Calculated properties

LDA gives a two-dimensional structure of monoclinic SnPtS₄ (C2/m) (layer count 1) a cleavage energy of 0.3 J/m². PBE gives tetragonal Cu₂GaAlS₄ (I4̄) a lattice constant a of 5.357 Å and a lattice constant c of 10.58 Å. PBE predicts that S substituting for Cl in tetragonal LaOCl (P4/nmm) (1 in 8) has a net spin moment of the cell of 1 μB and a largest spin moment on one atom of 0.428 μB. PBE gives a sheet of In3Se2S a lattice constant a of 4.031 Å, a lattice constant b of 20.92 Å, a mean distance to the nearest neighbour of 2.627 Å, a height between the outermost atoms of 5.452 Å and a mean distance from Se to its 3 nearest neighbours of 2.672 Å. PBE+D3(BJ) gives a neutral zirconium-on-tin antisite defect in trigonal ZrSnS₂Se₂ (P3m1) (periodic cell with 24 atoms) a mean outward shift of the defect site's first shell of neighbours of -0.024 Å and a largest shift of a host atom of 0.127 Å. PBEsol gives the (1 1 1) facet of cubic iron (Fe) (Fm3̄m) (film 5.9 angstroms in thickness) (remark: doubtful) a work function of 5.3 eV. Measurements on Fe (Im-3m) find a work function of 4.81 eV ((111) face). PBEsol gives a neutral missing germanium atom in orthorhombic ordered PtGe₀.₂₅Si₀.₇₅ (Pmn2₁) (periodic cell with 32 atoms) a mean outward shift of the defect site's first shell of neighbours of -0.065 Å and a largest shift of a host atom of 0.174 Å. PBEsol gives Ge substituting for Al (site 1 of 5) in InAl5N6 (P3m1) (6.67% Ge) (remark: doubtful) a net spin moment of the cell of 0.122 μB and a largest spin moment on one atom of 0.008 μB. PBEsol predicts that the (010) surface of Sc2Sb2SeTe5 (Cm) (4.0 Å film) has a surface energy of 0.4 J/m². PBEsol predicts that the (0 0 1) facet of rock-salt niobium carbide (film 13.3 angstroms in thickness) has a mean distance to the nearest neighbour of 2.168 Å, a distance between the film's outermost nuclei of 11.21 Å and a shortest distance between two atoms of 2.063 Å. PBEsol predicts that the (112̄0) facet of hexagonal ordered NiP₀.₅As₀.₅ (P6̄m2) (film 3.5 angstroms in thickness) has a mean distance to the nearest neighbour of 2.215 Å, a distance between the film's outermost nuclei of 2.448 Å and a shortest distance between two atoms of 2.185 Å. PBEsol predicts that B1 yttrium monosulfide has a formation energy of -2.2 eV per atom. PBE+D3(BJ) predicts that a two-dimensional structure of 1T-Nb₂CS₂ (2-layer) has a density of states within about 0.2 eV of the Fermi level of 0.279 states/eV per atom. r²SCAN+rVV10 predicts that neutral interstitial iron in tetragonal iron telluride (periodic cell with 32 atoms) has a density of states within about 0.4 eV of the Fermi level of 0.548 states/eV per atom, a spin polarisation near the Fermi level of -1.27 %, a net spin moment of the cell of 45.49 μB and a largest spin moment on one atom of 2.872 μB. LDA+SOC gives a two-dimensional structure of rhombohedral GeBi₂Te₄ (R3̄m) (layer count 1) an electron affinity of 4.9 eV. LDA predicts that the (1 1 0) facet of tetragonal ordered Sc₀.₈Al₀.₂N (I4/mmm) (film 8.9 angstroms in thickness) has an electron affinity of 3.4 eV. PBE predicts that a neutral missing zirconium atom (site 2 of 2) in monoclinic Zr₃Ta₂C₅ (C2/m) (30-atom host supercell, chemical potentials taken from the elemental phases) has a formation energy of 6.3 eV. PBEsol predicts that the (1 0 0) facet of monoclinic RuRh₅ (C2/m) (film 22.7 angstroms in thickness) has a density of states within about 0.2 eV of the Fermi level of 1.173 states/eV per atom. optB88-vdW gives the (112̄0) facet of trigonal CdPbSeTe (P3m1) (film 9.2 angstroms in thickness) an electron affinity of 3.7 eV. r2SCAN gives the (101̄0) facet of hexagonal manganese bismuth (MnBi) (P6₃/mmc) (film 3.7 angstroms in thickness) (remark: doubtful) a spin polarisation near the Fermi level of -51.09 %. PBE gives tetragonal ordered Rb₀.₅K₀.₅Cl (P4/mmm) a lattice constant a of 3.917 Å and a lattice constant c of 15.70 Å. PBE0 gives a substitutional phosphorus dopant in a sheet of carbon (C) (doped with 3.12% phosphorus) an ionization energy of 5.1 eV. PBEsol predicts that orthorhombic CsRbSnClI₅ (Imm2) has a formation energy of -1.2 eV per atom. r2SCAN predicts that a germanium atom occupying an aluminum lattice site (site 4 of 5) in monoclinic ordered In₀.₃₇₅Al₀.₆₂₅P (Cm) (1/10 substitution) has a calculated widest gap near the Fermi level of 1.187 eV and a calculated gap between filled and empty levels of 0.000 eV. PBE predicts that an oxygen atom occupying an arsenic lattice site in a sheet of boron arsenide (BAs) (1/16 substitution) (remark: doubtful: it includes the strain energy of another functional's geometry) has a substitution energy of 0.1 eV. PBEsol predicts that a neutral Mn-on-Zr antisite in C15 ZrMn2 (Fd-3m) (24-atom cell) has a spin polarisation near the Fermi level of 24.45 % and a largest spin moment on one atom of 3.108 μB. HSE06@PBE predicts that triclinic Zn₂InAl₃O₈ (P1) has a calculated widest gap near the Fermi level of 3.980 eV and a calculated gap between filled and empty levels of 3.980 eV. SevenNet-l3i5 (machine-learned potential) gives the (1 0 0) facet of titanium dioxide(B) (film 11.6 angstroms in thickness) (remark: doubtful: a label or description may not fit the structure that was computed) a surface energy of 1.3 J/m². In the lab, TiO2 (rutile, P42/mnm) shows a mean surface energy of 2.2 J/m² (anhydrous surface). PBE0@PBE gives a two-dimensional structure of monoclinic ordered W₀.₅Mo₀.₅S₂ (C2/m) (2-layer) a calculated band gap of 2.5 eV. When W0.5Mo0.5S2 (alloy, P63/mmc) is measured, the optical gap is 1.87 eV (1 layer, reflectance contrast at room temperature). r2SCAN predicts that a zirconium atom occupying a scandium lattice site (site 2 of 2) in tetragonal Sc₂Au₂SnGe (P4̄m2) (1/8 substitution) has a lattice constant a of 4.494 Å, a lattice constant c of 6.364 Å, a mean distance from the doped site to its 4 nearest neighbours of 2.726 Å and a change in volume per atom of 0.270 %. rSCAN predicts that rhombohedral molybdenum disulfide has a hole mass (harmonic mean over directions) of 0.658 m_e. Experimentally, MoS2 (2H, P63/mmc) has a hole mass of 0.8 m_e (in the basal plane, 20 K, ARPES). Stillinger-Weber (force field) gives rhombohedral ordered Hg₀.₅Zn₀.₅Te (R3m) a volume of 31 Å³ per atom.